We ran r²SCAN on CuCr2Se2O10 in C2/m and found that its magnetic moment is 0.33 μB/atom.
When orthorhombic CoNi4Si10 in Immm, no. 71 is calculated with PBEsol (remark: doubtful: the average over energy may be far from the value at the Fermi level itself, and can even change the other way), the D(E) averaged from about 0.4 eV below to about 0.4 eV above EF is 0.220 states/eV per atom.
When orthorhombic Co4NiSi10 in Immm, no. 71 ((001) in-plane biaxial strain of +0.8%) is calculated with r²SCAN, the unit-cell parameter a is 3.791 angstrom, the lattice parameter b is 5.358 angstrom, the lattice parameter c is 18.69 angstrom, the mass per unit volume is 5.031 g/cc, the avg. NN distance rNN is 2.293 angstrom and the shortest Co–neighbor distance in the first coordination shell is 2.283 angstrom.
We ran PBEsol on rhombohedral In in R-3m, no. 166 and found that its D(E) averaged from about 0.2 eV below to about 0.2 eV above EF is 0.512 states/eV per atom.
When trigonal VMoN2 in P-3m1, no. 164 is calculated with revPBE, the D(E) averaged from about 0.2 eV below to about 0.2 eV above EF is 0.500 states/eV per atom and the Fermi-surface average of vF is 4.688 10⁵ m/s.
When PtNi5 in P2/m is calculated with MEAM (force field), the lowest zone-centre optic mode frequency (negative when imaginary) is 100.3 cm-1.
When monoclinic GaAl2BN4 in Pm, no. 6 (under an applied pressure of 6 GPa) is calculated with PET-OMat-S (machine-learned potential), the average volume per atom is 9.4 Å³/atom.
We ran r2SCAN+rVV10 on TaN in P63mc (remark: doubtful) and found that its Fermi-surface average of vF is 2.503 10⁵ m/s.
We ran MACE-MPA-0 (machine-learned potential) on trigonal MgGeZn2O4 in P3m1, no. 156 (remark: without LO-TO splitting) and found that its maximum zone-center phonon frequency (no LO-TO splitting) is 544 cm-1.
When orthorhombic Si4C3Ge in Amm2, no. 38 is calculated with LDA, the average volume per atom is 12.2 Å³/atom.
We ran PBE+U on monoclinic Li3Co4SbO8 in C2/m, no. 12 and found that its E_f is -1.75 eV per atom.
When rhombohedral MnS in R-3m, no. 166 is calculated with PBE, the average volume per atom is 16.9 Å³/atom. As measured, MnS (F-43m) has a volume of 21.95 Å³/atom (diffraction).
When cubic KInSn in F-43m, no. 216 is calculated with SCAN, the computed bandgap is 0.00 eV.
We ran r²SCAN on tetragonal LaPd2Sb2 in P4/nmm, no. 129 ((100) in-plane biaxial strain of -1%) and found that its D(E) averaged from about 0.2 eV below to about 0.2 eV above EF is 0.337 states/eV per atom, its E_strained − E_unstrained is 1.619 meV atom⁻¹ and its ⟨σ∥⟩ (tension positive) is -1.274 GPa.
We ran MACE-MPA-0 (machine-learned potential) on NiAs-type MgTe in P63/mmc, no. 194 and found that its E − EZB is 49.82 meV atom⁻¹.
We ran mBJ on monoclinic GeSi2N4 in Cc, no. 9 ((001) in-plane biaxial strain of -0.75%) and found that its computed bandgap is 4.77 eV.
We ran optB88-vdW on Ta3W2C5 in C2/m and found that its D(E) averaged from about 0.2 eV below to about 0.2 eV above EF is 0.390 states/eV per atom.
When HfTi3O8 in Immm (+1% uniaxial strain along [010]) is calculated with PBE, the unit-cell parameter a is 6.639 angstrom, the lattice parameter b is 6.743 angstrom, the lattice parameter c is 12.12 angstrom, the mass per unit volume is 5.513 g/cc, the avg. NN distance rNN is 1.970 angstrom and the shortest Hf–neighbor distance in the first coordination shell is 2.071 angstrom.
We ran vdW-DF-C09 on gray As in R-3m and found that its average volume per atom is 21.8 Å³/atom. In the lab, it shows a volume of 21.53 Å³/atom (diffraction).
When tetragonal BaCaSn2O6 in P4/mmm, no. 123 is calculated with HSE06@PBE, the computed Eg (direct) is 4.325 eV.
When AgCuIn4 in I422 is calculated with WC, the E_f is 0.00 eV per atom.
We ran PBE on rhombohedral TaW in R-3m, no. 166 and found that its average volume per atom is 17.0 Å³/atom.
When elpasolite Cs2LiYCl6 (+1% uniaxial deformation along [110]) is calculated with PBEsol (remark: doubtful), the hole effective mass (harmonic mean over directions) is 1.507 m_e.
We ran r²SCAN on cubic ordered Ta0.75Nb0.25C in Pm-3m, no. 221 ((001) in-plane biaxial strain of +1.6%) and found that its DOS at EF is 0.332 states/eV per atom.
We ran PBE on HfMoN2 in P-6m2 (-4.5% biaxial strain in the (0001) plane) and found that its lowest zone-centre optic mode frequency (negative when imaginary) is -102.3 cm-1.
When hexagonal Ni3AgBi in P-6m2, no. 187 is calculated with PBE, the D(E) averaged from about 0.2 eV below to about 0.2 eV above EF is 0.774 states/eV per atom.
We ran MACE-MPA-0+D3(BJ) (machine-learned potential) on trigonal Lu2InGaO6 in P-3m1, no. 164 and found that its bulk elastic modulus is 151 GPa.
We ran PBE+U on orthorhombic Fe3GeO5 in Pmn21, no. 31 and found that its unit-cell parameter a is 6.860 angstrom, its lattice parameter b is 4.728 angstrom and its lattice parameter c is 6.796 angstrom.
We ran r²SCAN on rhombohedral ordered Ge0.9Si0.1 in R3m, no. 160 ((0001)-plane biaxial strain: -1.5%, cell clamped out of plane) and found that its E_strained − E_unstrained is 6.618 meV atom⁻¹ and its ⟨σ∥⟩ (tension positive) is -3.233 GPa.
When CdZn4S5 in R3m (-1% uniaxial strain along [0001]) is calculated with PET-OMat-S (machine-learned potential), the average volume per atom is 21.2 Å³/atom.
We ran GLLB-SC on orthorhombic Cd2SeSO8 in Amm2, no. 38 ((001) in-plane biaxial strain of -1.6%) and found that its hole effective mass (harmonic mean over directions) is 1.763 m_e.
We ran r2SCAN+rVV10 on Zn3GeO4 in R3m (+0.5% biaxial strain in the (0001) plane) and found that its E_strained − E_unstrained is 0.420 meV atom⁻¹ and its ⟨σ∥⟩ (tension positive) is 1.235 GPa.